DFT results

Task: estimate the DFT-PBEsol result for AsMgNa (F-43m).
Answer: atomic volume 23 A^3/atom
When AsMgNa (P4/nmm) is measured, the volume is 23.26 Å³/atom (diffraction).

Q: What does PBEsol+D3(BJ) give for ordered Mg0.5Zn0.5O (P4/mmm) (uniaxial strain ε = -1% along [110])?
A: The atomic volume is 9 A^3/atom.

Q: What does DFT-HSE06 give for Au2BInS4 (I-4)?
A: The atomic volume is 20 A^3/atom.

Q: What does DFT-PBEsol give for ordered Hf0.5Zr0.5Mg5 (C2/m)?
A: The atomic volume is 22 A^3/atom.

Task: estimate the rev-vdW-DF2 result for CoGeMg (P4/nmm) (biaxially strained by +1.5% in the (001) plane).
Answer: atomic volume 16 A^3/atom

Task: estimate the DFT-r2SCAN result for Sc3Sb2S (Immm).
Answer: atomic volume 23 A^3/atom

Task: estimate the r²SCAN+rVV10 result for Ge3TiO8 (Pmmm).
Answer: atomic volume 10 A^3/atom

Q: What does DFT-PBEsol give for CdIn2SSe2Te (P1)?
A: The atomic volume is 29 A^3/atom.

Task: estimate the DFT-r2SCAN result for BaSb2O6 (Pbam).
Answer: atomic volume 14 A^3/atom
In the lab, BaSb2O6 (P-31m) shows a volume of 15.59 Å³/atom (294 K, diffraction).

Task: estimate the vdW-DF-C09 result for SrCaIr2Si2 (P4mm).
Answer: atomic volume 20 A^3/atom

Task: estimate the r²SCAN-L result for Ir4NbPt (F-43m).
Answer: atomic volume 16 A^3/atom

Q: What does DFT-HSE06 give for AlHfInNb (P4mm)?
A: The atomic volume is 19 A^3/atom.